## CrF6Zn [R-3]
vdW-DF-C09 results
maximum site-projected spin moment: 1.841 Bohr magnetons

## Mn2CoAl [F-43m], +4.5% shear strain between [110] and [001]
r2SCAN+rVV10 results
remark: doubtful: the run may have ended in a false, metastable or unconverged electronic or spin state
maximum site-projected spin moment: 3.647 Bohr magnetons

## BaCl6NiZn [P312]
r2SCAN+rVV10 results
maximum site-projected spin moment: 1.597 Bohr magnetons

## AgCrSe4 [P2/m]
HSE06 results
maximum site-projected spin moment: 3.102 Bohr magnetons

## manganese(II) carbodiimide (MnCN2) [R-3m]
WC results
maximum site-projected spin moment: 4.417 Bohr magnetons

## CaFeOSe [P21]
r2SCAN+rVV10 results
remark: doubtful: differences from other cells or methods may come from unequal k-meshes, smearings or other settings
maximum site-projected spin moment: 3.152 Bohr magnetons
expt.: CaFeOSe (Cmc21): ordered moment 3.52 μB (for Fe, 5 K, powder neutron diffraction)

## Cl6HOs [C2/m], 2 GPa
v2-sregTM results
maximum site-projected spin moment: 1.763 Bohr magnetons

## AsBaO6Rh [P312], lattice parameters set to BaRhSbO6 values
LDA+SOC results
maximum site-projected spin moment: 0.392 Bohr magnetons
maximum absolute local orbital moment: 0.039 Bohr magnetons

## CsTbS2 [P63/mmc]
HISS results
maximum site-projected spin moment: 5.993 Bohr magnetons

## Fe2O6Sr [P-31m]
LDA+U results
remark: not the ground state
maximum site-projected spin moment: 2.932 Bohr magnetons

## CuF6Ge [P-1], -1.5% (001) biaxial strain
HSE06 results
maximum site-projected spin moment: 0.869 Bohr magnetons

## As4BeGeMnSi [I-4]
HISS results
maximum site-projected spin moment: 4.452 Bohr magnetons

## CrN [I4/mmm]
HSE06 results
maximum site-projected spin moment: 2.541 Bohr magnetons
expt.: CrN (phase not stated): ordered moment 2.36 μB (for Cr, 4.2 K, low-temperature distorted phase, neutron diffraction)

## Cl3FrMn [P63/mmc]
DD-PBE0 results
remark: not the ground state
maximum site-projected spin moment: 4.642 Bohr magnetons

## As2Cd2CuO8 [P-1]
r2SCAN+D3(BJ) results
maximum site-projected spin moment: 0.695 Bohr magnetons

## MnTiF6 [Fm-3m]
PBEsol results
maximum site-projected spin moment: 4.304 Bohr magnetons

## BaMnO6SrTe [F-43m]
WC results
remark: not the ground state
maximum site-projected spin moment: 4.283 Bohr magnetons

## Cu6O8Si [F-43m]
optB86b-vdW+U results
maximum site-projected spin moment: 0.642 Bohr magnetons

## corundum-type vanadium trioxide [R-3c], -2.4% (10-10) biaxial strain
HSEsol results
maximum site-projected spin moment: 1.629 Bohr magnetons
energy difference ΔE with respect to the unstrained lattice: 12.33 meV/atom
mean biaxial stress (tension positive): -8.257 GPa
expt.: unstrained V2O3 (R-3c): ordered moment 1.2 μB (for V)

## F6LiRu [P312]
LDA results
maximum site-projected spin moment: 2.009 Bohr magnetons

## gadolinium disilicate (Gd2Si2O7) [C2/m], 20 GPa
PBEsol results
maximum site-projected spin moment: 6.828 Bohr magnetons

## Ba2LaO6Ru [R-3], under uniaxial strain of -2% in the [11-20] direction
PBEsol results
remark: not the ground state
maximum site-projected spin moment: 1.664 Bohr magnetons
energy difference ΔE with respect to the unstrained lattice: 0.042 meV/atom
uniaxial stress (tension positive): -0.505 GPa
expt.: unstrained Ba2LaO6Ru (P-1): ordered moment 1.96 μB (powder, for Ru, neutron diffraction)

## CrF6Ta [Fm-3m]
PBEsol results
maximum site-projected spin moment: 3.707 Bohr magnetons

## MgMn3SSeTe2 [Pm], lattice parameters set to MgCd3SeSTe2 values
mBJ results
maximum site-projected spin moment: 4.345 Bohr magnetons

## RbMoF6 [R-3]
r²SCAN results
maximum site-projected spin moment: 0.613 Bohr magnetons

## MoCl3 [R-3c]
mBEEF results
remark: not the ground state
maximum site-projected spin moment: 2.594 Bohr magnetons

## orthorhombic CuGeO3 [Pmma], +1% biaxial strain in the (001) plane
HSE06+D3(BJ) results
remark: not the ground state
maximum site-projected spin moment: 0.777 Bohr magnetons
energy difference ΔE with respect to the unstrained lattice: 1.357 meV/atom
mean biaxial stress (tension positive): 1.842 GPa

## C2N2NiSSe [Cm], under uniaxial strain of -1.5% in the [010] direction
rVV10 results
maximum site-projected spin moment: 1.303 Bohr magnetons
energy difference ΔE with respect to the unstrained lattice: 0.436 meV/atom
uniaxial stress (tension positive): -0.558 GPa

## Lu3MoO6 [R-3]
mBEEF results
maximum site-projected spin moment: 2.499 Bohr magnetons

## copper(II) metavanadate (CuV2O6) [P-1], under uniaxial strain of +0.5% in the [001] direction
HSEsol results
maximum site-projected spin moment: 0.739 Bohr magnetons
expt.: CuV2O6 (P-1): ordered moment 0.72 μB (for Cu, assuming one of two possible magnetic structures, extrapolated to 0 K, by neutron diffraction, on a powder)

## CuF6K2Na elpasolite
MS1 results
maximum site-projected spin moment: 1.189 Bohr magnetons

## CrCu2GaO4 [C2/m]
AM05+U results
maximum site-projected spin moment: 2.995 Bohr magnetons